Q: What does DFT-LDA give for NiIrCoTa in No. 47?
A: The cell volume per atom is 12.5 A^3/atom.

Task: estimate the HSE06+D3 result for C₈H₄N₂Se₂ in No. 14 (P = 0.5 GPa).
Answer: cell volume per atom 12.3 A^3/atom

Q: What does GGA-PBEsol give for Ca2NiO4 in I4/mmm (spins alternating (101) planes)?
A: The cell volume per atom is 11.3 A^3/atom.

Task: estimate the BLYP result for AgRh₇ in No. 225.
Answer: cell volume per atom 15.3 A^3/atom

Task: estimate the r²SCAN result for Sr2CoZnO2Se2 in P3m1.
Answer: cell volume per atom 20.5 A^3/atom

Task: estimate the r²SCAN result for In₂MgSiSe₆ in No. 148.
Answer: cell volume per atom 23.4 A^3/atom

Task: estimate the r²SCAN result for Li₅HCl₄ in No. 139.
Answer: cell volume per atom 15.4 A^3/atom

Task: estimate the r²SCAN result for Al₈Ru₅CoPt₂ in No. 139 ((100) biaxial strain, ε = -2%).
Answer: cell volume per atom 12.9 A^3/atom

Q: What does GGA-PBEsol give for CsMgZn3As3 in Pmm2?
A: The cell volume per atom is 23.4 A^3/atom.

When C6H8B2O4 (P-1) is measured, the volume is 9.30 Å³/atom (293 K, diffraction).
Task: estimate the r2SCAN+D3(BJ) result for C₆H₈B₂O₄ in No. 2.
Answer: cell volume per atom 8.7 A^3/atom

Q: What does GGA-PBEsol give for FePd₃ in No. 194?
A: The cell volume per atom is 14.1 A^3/atom.

Q: What does PET-OMAD-S (machine-learned potential) give for Sc₄PTeSeS in No. 10?
A: The cell volume per atom is 19.7 A^3/atom.